At the r²SCAN level, InAlB2Sb4 in P-4m2, tetragonal (-2% isotropic strain within the (110) plane) shows an electronic DOS in a window of about ±0.4 eV centered on the Fermi energy of 0.087 states/eV per atom. In experiments on MnBi2Te4 (R-3m), the volume is 31.69 Å³/atom (diffraction). At the vdW-DF2 level, MnBi2Te4 in R-3m shows a V/N of 36 Å³ per atom.